DFT results

With Stillinger-Weber (force field), we obtain for 4H-ZnS in P6₃mc a lowest optical phonon frequency at Γ (imaginary shown as negative) of 56.67 cm^-1.
Calculations on CuMnCl₄ in Cmmm with DFT-PBE (remark: doubtful: it relaxed to a cell whose proportions differ from the given one's by over 8%) yield a DOS near EF (about ±0.2 eV) of 0.561 states/eV per atom, a spin polarization ratio near the Fermi energy of 99.25 % and a highest spin magnetic moment among all atomic sites of 4.262 μ_B.
With DFT-r2SCAN, we obtain for Cd₃SeTe₂ in Imm2 (+1.5% biaxial strain in the (010) plane) a theoretical smallest direct gap of 0.936 eV.
With DFT-PBEsol, we obtain for CoNi₃GeSi₃ in Pm an E_f of -0.54 eV/atom.
Calculations on AgCuAl₂ in P4mm (+1.5% uniaxial strain along [100]) with DFT-PBEsol yield a unit-cell parameter c of 7.492 angstrom, a density ρ of 6.276 g cm⁻³, an average nearest-neighbor distance of 2.659 angstrom, a d_min(Ag–first shell) of 2.744 angstrom, a distance from silver to the furthest atom in its first coordination sphere of 2.843 angstrom and a mean transverse normal strain of -0.569 %.
Calculations on Ge3P4 in Fd-3m with DFT-PBE (remark: doubtful) yield an E_f of 0.24 eV/atom.
With DFT-r2SCAN, we obtain for CaCu5-type YCu5 in P6/mmm an atomic volume of 14.5 Å3/atom. As measured, it has a volume of 14.81 Å³/atom (diffraction).
Calculations on SnGe₂O₆ in C222 (at 2.5 GPa) with DFT-r2SCAN yield a theoretical smallest direct gap of 3.371 eV.
With LDA (VWN), we obtain for TiHfCN in P4/mmm a DOS near EF (about ±0.2 eV) of 0.304 states/eV per atom and a Fermi velocity averaged over the Fermi surface of 6.508 10⁵ m/s.
Calculations on Mg6CdZnO8 in C2/m (+0.75% uniaxial strain along [100]) with vdW-DF yield an electron effective mass of 0.33 m0.
With DFT-PBEsol, we obtain for a two-dimensional crystal of ZrSnS₄ an E_vac − E_CBM of 6.29 eV.
With DFT-HSE06, we obtain for LiCuHBr in P3m1 a theoretical electronic band gap of 2.26 eV.
With LDA (VWN), we obtain for NbV2Si6 in C222 (at 6 GPa) a DOS near EF (about ±0.2 eV) of 0.481 states/eV per atom.
Calculations on YbTe in Fm-3m with DFT-PBE (remark: doubtful; without LO-TO splitting) yield a highest optical phonon frequency at Γ of 102 cm^-1. When it is measured, the zone-centre TO phonon is 98 cm⁻¹ (IR).
With DFT-PBEsol, we obtain for Ni3Pd in P63/mmc (remark: doubtful: it includes the strain energy of another functional's geometry) an E_f of 0.07 eV/atom.
With PET-OMat-S (machine-learned potential), we obtain for CsRbAl₂Cl₆ in F-43m (remark: without LO-TO splitting) a highest optical phonon frequency at Γ of 298 cm^-1.
Calculations on ordered Zr₀.₅Ti₀.₅N in R-3m with PET-OMAD-S (machine-learned potential) yield a total energy with respect to the P2/m structure of -4.83 meV per atom.
Calculations on a sheet of PbO (+0.5% uniaxial strain along a shortest lattice vector) with DFT-r2SCAN yield a theoretical electronic band gap of 3.19 eV.
With DFT-r2SCAN, we obtain for Sr2AuSbS4 in Pmmm (at 1.5 GPa) a DOS near EF (about ±0.2 eV) of 0.074 states/eV per atom.
Calculations on MoNi in R-3m with DFT (LDA) yield a DOS near EF (about ±0.2 eV) of 1.173 states/eV per atom and a Fermi velocity averaged over the Fermi surface of 4.304 10⁵ m/s.
Calculations on LiCa₄GaAs₄ in Cm (+2.4% uniaxial strain along [001]) with DFT-PBE (remark: without LO-TO splitting) yield a highest optical phonon frequency at Γ of 461 cm^-1.
Calculations on ordered Cd₀.₅Hg₀.₅Se in Cm with DFT-r2SCAN (remark: doubtful: so small a gap may close between the k-points) yield a theoretical electronic band gap of 0.06 eV.
Calculations on CaF2-type PtGa₂ with DFT (LDA) yield a bulk modulus K of 138 GPa.
With PET-OMat-S (machine-learned potential), we obtain for WMoRhCo in Pmmm (at 7.5 GPa) an atomic volume of 13.6 Å3/atom.